{"compound": "manganese monogermanide", "space_group": "P6/mmm, no. 191", "method": "HISS", "computed energy gap [eV]": 0.00, "expt.": "MnGe (P213): band gap 0 eV (a metal, no gap)"}
{"compound": "CuNi2Zr(100) surface", "space_group": "I4/mmm, no. 139", "system": "5.7 Å slab", "method": "HSE03+SOC", "computed energy gap [eV]": 0.00}
{"compound": "CuAg4", "system": "thin film exposing the (0001) face, around 11 Å thick, {111} surface in the parent cubic setting, substitutional Pd on the outermost Ag sites", "method": "r²SCAN", "computed energy gap [eV]": 0.00}
{"compound": "ZnPd2V(110) surface", "space_group": "P4/mmm, no. 123", "system": "7.7 Å slab", "method": "r²SCAN+D3(BJ)", "computed energy gap [eV]": 0.00}
{"compound": "CuAgLa", "system": "thin film exposing the (110) face, ≈8-Å-thick layer, indices in the ordered crystal's lattice basis", "method": "HSE06", "computed energy gap [eV]": 0.00}
{"compound": "Al2MnV", "space_group": "F-43m, no. 216", "method": "HISS", "computed energy gap [eV]": 0.38}
{"compound": "sanguite (potassium trichlorocuprate(II))", "method": "vdW-DF2", "remark": "not the ground state", "computed energy gap [eV]": 0.39}
{"compound": "Ta3O7F(010) surface", "space_group": "Cmmm, no. 65", "system": "10.7 Å slab", "method": "HSE06", "computed energy gap [eV]": 3.80}
{"compound": "HgSbTeI(010) surface", "space_group": "Cm, no. 8", "system": "8.5 Å slab", "method": "TASK", "computed energy gap [eV]": 1.66}
{"compound": "GeBi2Te4", "space_group": "C2/m", "method": "rSCAN", "computed energy gap [eV]": 0.81, "expt.": "GeBi2Te4 (trigonal, R-3m): band gap 0.19 eV"}
{"compound": "CaSr2O3(10-10) surface", "space_group": "P-3m1, no. 164", "system": "12.3 Å slab", "method": "PBEsol", "computed energy gap [eV]": 1.08}
{"compound": "HgTlCl3(010) surface", "space_group": "Pnma, no. 62", "system": "6.4 Å slab", "method": "HSE06", "computed energy gap [eV]": 4.20, "expt.": "bulk HgTlCl3 (Pnma): band gap 2.74 eV (single crystal, 292 K, optical absorption edge)"}
{"compound": "AlGa2Sr(001) surface", "space_group": "Pnma, no. 62", "system": "5.7 Å slab", "method": "HSE06", "computed energy gap [eV]": 0.00}
{"compound": "Hf3CoNi2Al3", "space_group": "P-62m", "method": "HSE06", "computed energy gap [eV]": 0.00}
{"compound": "Sc6SiSe5", "space_group": "C2/m", "system": "(010) surface, 17.2 Å film", "method": "PBEsol", "computed energy gap [eV]": 0.00}
{"compound": "sodium diselenide(11-20) surface", "space_group": "P6_3/mmc, no. 194", "system": "11.6 Å slab", "method": "LDA", "computed energy gap [eV]": 0.49}
{"compound": "ordered Zr0.4Ti0.6N(010) surface", "space_group": "Immm, no. 71", "system": "6.6 Å slab", "method": "SG4", "computed energy gap [eV]": 0.00}
{"compound": "AgIn4", "space_group": "I4/m", "system": "(001) surface, 4.9 Å film", "method": "HSE06", "computed energy gap [eV]": 0.00}
{"compound": "MnIr2Te6", "space_group": "C2/m, no. 12", "method": "HSE06", "computed energy gap [eV]": 0.00}
{"compound": "AlIn2NAs2(100) surface", "space_group": "I-4m2, no. 119", "system": "4.0 Å slab", "method": "HSEsol", "computed energy gap [eV]": 1.19}
{"compound": "FeY2C2(010) surface", "space_group": "C2/m, no. 12", "system": "10.0 Å slab", "method": "PBEsol", "computed energy gap [eV]": 0.00}
{"compound": "La2CrO6", "space_group": "C2/c", "system": "(001) surface, 8.0 Å film", "method": "r²SCAN", "computed energy gap [eV]": 2.29, "expt.": "bulk La2CrO6 (C2/c): band gap 2.39 eV (powder, diffuse reflectance absorption edge)"}
{"compound": "ScLa4Mg3", "space_group": "P4/mmm, no. 123", "method": "PBEsol", "computed energy gap [eV]": 0.00}
{"compound": "ordered Bi2S0.5Se2.5", "space_group": "Cm, no. 8", "method": "r²SCANh", "computed energy gap [eV]": 1.19}
{"compound": "Sn2Pd4ScY", "space_group": "R-3m, no. 166", "method": "HSE06", "computed energy gap [eV]": 0.00}
{"compound": "HfMgN2", "space_group": "P3m1, no. 156", "method": "rSCAN", "computed energy gap [eV]": 2.58}
{"compound": "SnAg2BeS4", "space_group": "I-4, no. 82", "method": "LDA", "computed energy gap [eV]": 0.85}
{"compound": "Cd2BeSeTe2(100) surface", "space_group": "I-4m2, no. 119", "system": "8.5 Å slab", "method": "PBEsol", "computed energy gap [eV]": 1.40}
{"compound": "RuYSi", "space_group": "P4/nmm, no. 129", "method": "optB86b-vdW", "computed energy gap [eV]": 0.00}
{"compound": "Sr5Si4", "system": "thin film exposing the (010) face, ≈7 Å thick, Sr → Ba substitution at the outermost Sr sites", "method": "HSE06", "computed energy gap [eV]": 0.00}
{"compound": "BiPdMg4", "system": "thin film exposing the (001) face, ≈10-Å-thick layer, indices in the ordered crystal's lattice basis", "method": "HSE06", "computed energy gap [eV]": 0.00}
{"compound": "hafnium(IV) nitride(11-20) surface", "space_group": "R-3m, no. 166", "system": "6.8 Å slab", "method": "HSE06", "computed energy gap [eV]": 2.22, "expt.": "bulk Hf3N4 (cubic Th3P4 type, I-43d): band gap 1.8 eV (nearly direct; spectroscopy combined with theory, soft X-ray spectroscopy)"}